Calculated properties

According to G0W0@PBE, ZnGa2O4 spinel (using the r²SCAN-relaxed structure) has a calculated Eg^dir of 4.88 eV.
According to vdW-DF3-opt2, AlB2-type CrB2 (P6/mmm) has a Cr spin magnetic moment ms of 1.12 μB. In the lab, CrB2 (P6/mmm) shows an ordered moment of 0.5 μB (hexagonal C32 (AlB2-type), single crystal, for Cr, neutron scattering).
According to revPBE+D3, pyrophanite (MnTiO3) (R-3) (remark: D3 may have made this false) has a heat of formation of -2.43 eV/atom. In experiments on MnTiO3 (R-3), the formation enthalpy is -2.8161 eV/atom (298 K).
According to PBE0, marcasite-type FeSe2 (Pnnm) has a calculated Eg^dir of 3.21 eV.
At the rVV10 level, hcp Zn (P63/mmc) shows an atomic volume of 15.9 A^3/atom. Experiment gives it a volume of 15.21 Å³/atom (diffraction).
At the PBE0 level, Pb2(VO)3(SeO3)5 (Pnma) shows a calculated band-gap energy of 4.75 eV. Measurements on Pb2(VO)3(SeO3)5 (orthorhombic) find a band gap of 3.14 eV.
At the BLYP level, BaPd(IO3)4 (P1) shows an atomic volume of 19.7 A^3/atom. As measured, BaPd(IO3)4 (P1) has a volume of 16.60 Å³/atom (293 K, diffraction).
At the PBEsol level, beta-MgMoO4 (C2/m) shows an atomic volume of 13.4 A^3/atom. When it is measured, the volume is 13.23 Å³/atom (293 K, diffraction).
At the rVV10 level, RbPSe6 (Pca2_1) shows a calculated Eg^dir of 1.53 eV.
According to vdW-DF2, antifluorite Mg2Pb has a heat of formation of -0.10 eV/atom. Experimentally, it has a formation enthalpy of -52.72 kJ/mol, or -0.1821 eV/atom.
At the RPBE level, trirutile ZnTa2O6 shows an atomic volume of 12.1 A^3/atom. As measured, ZnTa2O6 (Pbcn) has a volume of 11.32 Å³/atom (diffraction).
At the B3LYP level, BiCu3S3 (P212121) (remark: the highest of several in any direction) shows a νLO(Γ) of 328 cm-1.
At the optB88-vdW level, NdAlGe (I4_1md) shows a length of lattice vector a of 4.270 Å and a length of lattice vector c of 14.712 Å. In the lab, it shows a = 4.224, c = 14.624 Å (tetragonal LaPtSi type, 4.8 K, single crystal neutron diffraction).
According to LDA, MnNb2O6 (Pbcn) has a length of lattice vector a of 14.052 Å, a b of 5.628 Å and a length of lattice vector c of 5.002 Å. Experimentally, it has a = 14.424, b = 5.761, c = 5.084 Å (diffraction, on the paper's own axes).
According to r²SCAN+U, tetragonal KCuF3 (I4/mcm) has an atomic volume of 13.3 A^3/atom. In experiments on it, the volume is 13.48 Å³/atom (diffraction).
At the rVV10 level, EuCdGeS4 (Ama2) (remark: in its own antiferromagnetic order) shows a total magnetic moment per atom of 0.00 μ_B/atom.